Ag₂RuO₄ (Fd3̄m, no. 227)
functional: r2SCAN
volume: 13.9 Å³ per atom

Pb₂LuSbO₆ (P2₁/c, no. 14)
functional: r²SCANh
calculated band gap: 3.86 eV

SrMoSiN4 (I-4)
functional: PBE
calculated least direct gap: 2.40 eV

LiRaTeF (P4/nmm, no. 129)
functional: HSE06
energy of formation: -2.43 eV per atom

Nb₂B₅ (C2/m, no. 12)
functional: PBE
net moment: 0.00 μB per atom

ScFeH₇ (R3m, no. 160)
functional: r2SCAN
net moment: 0.00 μB per atom

cotunnite-type ZrO₂ (Pnma, no. 62), start: r²SCAN
functional: G0W0@r²SCAN
least direct gap by G0W0 from r2SCAN: 4.65 eV
excess of the least direct gap over the band gap by G0W0 from r2SCAN: 0.00 eV
lab value: ZrO2 (monoclinic, P21/c): smallest direct gap 5.3 eV (electron energy loss spectroscopy)

LaRe4Al8 (I4/mmm)
functional: r2SCAN
net moment: 0.00 μB per atom

ZrNiH (Cmcm, no. 63)
functional: r2SCAN
density: 7.31 g/cm³
energy above competing phases: 82 meV/atom
cohesive energy: 4.68 eV/atom
states at Fermi level: 0.46 per eV per atom

SrS2O7 (C2/c)
functional: PBE
energy of formation: -1.77 eV per atom

VMnFeSi (F4̄3m, no. 216)
functional: HSE06
calculated least direct gap: 1.12 eV

BeH₂P₂O₅ (I2₁3, no. 199)
functional: HSE06
calculated band gap: 8.41 eV

YMnI (P-3m1)
functional: r²SCAN+rVV10
density: 5.30 g/cm³
energy above competing phases: 18 meV/atom
cohesive energy: 3.86 eV/atom
states at Fermi level: 0.30 per eV per atom

RbRu₂GeAs (I4mm, no. 107)
functional: r2SCAN
volume: 23.2 Å³ per atom

NiSb2Si2O10 (P21/c)
functional: r²SCAN+U
remark: the magnetic order is undecided
largest atomic moment: 1.72 μB
magnetisation: 0.13 T
lead of parallel spins over the best other order: 0.0 meV per magnetic atom

Hf₃NiN (Cmcm, no. 63)
functional: r²SCAN+rVV10
volume: 15.3 Å³ per atom

YRu₂As₂ (I4/mmm, no. 139)
functional: r2SCAN
volume: 17.5 Å³ per atom

Ca3(SO4)2(TeO3) (P1)
functional: r2SCAN
volume: 16.3 Å³ per atom

SrSmAl₈ (P4/mmm, no. 123)
functional: the free ion's multiplets
free f ion's effective moment at 300 K: 1.6 μB

BaSrBr₂F₂ (P4mm, no. 99)
functional: HSE06
calculated least direct gap: 6.09 eV

MnVO₃(SO₄) (P2₁, no. 4)
functional: r²SCAN+U+rVV10
volume: 13.8 Å³ per atom

La₃SbO₃ (C2/m, no. 12)
functional: r²SCANh
calculated least direct gap: 1.57 eV
calculated band gap with spin-orbit coupling: 1.41 eV
density: 6.28 g/cm³
energy above competing phases: -11 meV/atom

KLuS2 (R-3m)
functional: HSE06
calculated least direct gap: 4.27 eV
density: 4.63 g/cm³
energy above competing phases: -175 meV/atom

RbAlSb₂ (P4₂/ncm, no. 138)
functional: r²SCAN+rVV10
energy of formation: -0.41 eV per atom